DFT results

At the DFT-PBEsol level, As₂In₂Sr [P6₃/mmc] shows a V/N of 27.9 Å3/atom. At the DFT-PBEsol level, CdI2-type magnesium diiodide [P3̄m1] shows a formation energy from the elements of -1.07 eV per atom. In experiments on MgI2 (P-3m1), the formation enthalpy is -366.94 kJ/mol (single crystal, 298.15 K, solution calorimetry). According to r2SCAN+D4, Li2B4O7 [I41cd] has an isotropic shear modulus of 46.9 GPa, a tensile modulus (isotropic) of 103 GPa, a ν_iso of 0.102, a C11 of 136 GPa, a C12 of -5.2 GPa and a C13 of 26.4 GPa. Measurements on it find a C11 of 128.4 GPa (single crystal, 298 K), a C12 of 1.5 GPa (tetragonal) and a C13 of 33.5 GPa (tetragonal (4mm), single crystal). At the r2SCAN+rVV10 level, kesterite CZGeS [I4̄] shows a calculated Eg^dir of 1.04 eV. In the lab, it shows a band gap of 2.11 eV (10 K, optical transmission). At the DFT-HSE06 level, cobalt(II) niobate [Pbcn] (at the r2SCAN-D3 optimized geometry) (remark: on the structure from r²SCAN+D3) shows a high-frequency dielectric constant of 5.02. According to r2SCAN+U, blythite (Mn₅O₁₂Si₃) has a spin moment at the Mn site of 4.40 μ_B. At the AFQMC, under hydrostatic pressure level, scheelite-type CaMoO4 [I41/a] (on the r2SCAN structure) (remark: in a supercell of 12 atoms, carried to the infinite crystal by the RPA) shows a bulk elastic modulus of 91 GPa. As measured, it has a bulk modulus of 80.5 GPa (single crystal, 298 K, Reuss value from single-crystal elastic constants). At the DFT (LDA) level, titanium carbosilicide [P6₃/mmc] shows a bulk elastic modulus of 207 GPa. Experimentally, it has a bulk modulus of 190 GPa. At the optB88-vdW level, kagome-staircase nickel orthovanadate shows a lattice constant a of 5.899 Å, a cell parameter along the b axis of 11.435 Å and a unit-cell parameter c of 8.216 Å. Measurements on it find a = 5.933, b = 11.385, c = 8.239 Å (diffraction, on the paper's own axes). At the DFT-PBE level, Bi2Mo2O9 [P21/c] shows a lattice constant a of 12.038 Å, a cell parameter along the b axis of 10.992 Å, a unit-cell parameter c of 17.099 Å and an angle β between lattice vectors a and c of 134.51 °. At the DFT-PBE level, caesium antimony bromide [P3̄m1] shows a V/N of 40.9 Å3/atom. Measurements on Cs3Sb2Br9 (P-3m1) find a volume of 37.80 Å³/atom (diffraction). At the DFT-PBE level, aluminium nitride [F4̄3m] shows a long-wavelength transverse optical (TO) phonon frequency of 635 cm-1. As measured, AlN (F-43m) has a zone-centre TO phonon of 655 cm⁻¹ (zincblende). According to evGW0, Tl3PS4 [Pnma] (on the r2SCAN+rVV10 structure) has a calculated VBM–CBM gap of 3.25 eV. In experiments on it, the band gap is 2.2 eV (from P K emission and absorption edges, error 0.3 eV, X-ray emission and absorption). At the PET-OMATPES (a learned potential that was trained on r2SCAN), at its own relaxed structure and not DFT's level, sigma-phase AlTa₂ shows a V/N of 17.0 Å3/atom. At the DFT-r2SCAN level, hexagonal gallium mononitride (lattice parameters and atomic positions from r2SCAN+rVV10) shows a high-frequency dielectric constant of 5.40. As measured, it has an electronic permittivity of 5.47 (from refractive index squared). According to DFT-PBE, potassium orthotungstate [C2/m] has a calculated VBM–CBM gap of 4.53 eV. At the OFR2 level, B1 argentous fluoride shows a formation energy from the elements of -0.91 eV per atom. Experiment gives AgF (Fm-3m) a formation enthalpy of -204.6 kJ/mol (rock salt (B1), 298.15 K). At the DFT-HSE06 level, orthorhombic calcium metatantalate shows a calculated Eg^dir of 5.11 eV. According to PBE+D3, Ca₂InNbO₆ [P2₁/c] has a V/N of 12.6 Å3/atom. When it is measured, the volume is 12.52 Å³/atom (diffraction). At the DFT-PBE level, Ru₃Sn₇ [Im3̄m] shows a formation energy from the elements of -0.18 eV per atom. According to PBE0, KDP-type monoammonium arsenate (remark: of the electrons alone, at long wavelengths) has a refractive index (RI) of 1.53 and an optical anisotropy Δn of 0.0770. In experiments on it, the refractive index is 1.5217 (tetragonal, at 589 nm, along c). At the DFT-PBEsol level, neodymium aluminum oxide perovskite [R3̄c] shows a high-frequency dielectric constant of 4.61. At the RPBE level, cerium monosilicide [Pnma] shows a lattice constant a of 8.238 Å, a cell parameter along the b axis of 3.929 Å and a unit-cell parameter c of 5.926 Å. Measurements on it find a = 8.3, b = 3.955, c = 5.952 Å (diffraction, on the paper's own axes). According to vdW-DF-cx, mullite-type Bi₂Ga₄O₉ has a bulk elastic modulus of 94 GPa. Experiment gives it a bulk modulus of 102 GPa (synchrotron powder XRD in diamond anvil cell).